With GGA-PBE, we obtain for BaGd in Pm-3m (+1% biaxial strain in the (001) plane) a ⟨vF⟩ of 1.939 10⁵ m/s and a largest atomic spin magnetic moment of 7.111 μ_B. Calculations on Li2GaInI6 in Fm-3m with GGA-PBE yield a cell volume per atom of 42.2 A^3/atom. With PET-OMat-S (machine-learned potential), we obtain for AlBNP in P3m1 (-1% biaxial strain in the (0001) plane) an elastic strain energy of 2.946 meV/atom and a mean in-plane stress (negative in compression) of -4.154 GPa. With GGA-PBEsol, we obtain for InTaSe4 in Cmmm a cell volume per atom of 25.4 A^3/atom. Calculations on NaNbO3 in R3m (+1.6% uniaxial strain along [0001]) with GGA-PBEsol yield a cell volume per atom of 12.4 A^3/atom. As measured, unstrained NaNbO3 (Pbcm) has a volume of 11.89 Å³/atom (diffraction). Calculations on Sr2TiPbO6 in P4/mmm with DFT-LDA (remark: doubtful) yield a direction-averaged hole mass mh (harmonic mean) of 0.917 m_e. With GGA-PBE, we obtain for BiPb2TaO6 in Fm-3m a direction-averaged hole mass mh (harmonic mean) of 0.327 m_e. With r2SCAN meta-GGA, we obtain for TiWTaC3 in C2/c (remark: doubtful: it includes the strain energy of another functional's geometry) a formation energy per atom of -0.59 eV atom⁻¹. Calculations on Sn4C3Ge in P3m1 with SCAN yield a calculated E_gap of 0.00 eV. With DFT-LDA, we obtain for PbMgF4 in Pmn21 a formation energy per atom of -3.15 eV atom⁻¹. With PET-OMat-S (machine-learned potential), we obtain for W4CoAg in R-3m an elastic constant C11 of 340.1 GPa, an elastic constant C12 of 196.4 GPa, an elastic constant C13 of 122.7 GPa, an elastic constant C33 of 350.8 GPa and an elastic constant C44 of 10.39 GPa. Calculations on Hf2CN in P4/mmm with GGA-PBE (remark: without LO-TO splitting) yield a highest optical phonon frequency at Γ of 538 cm-1.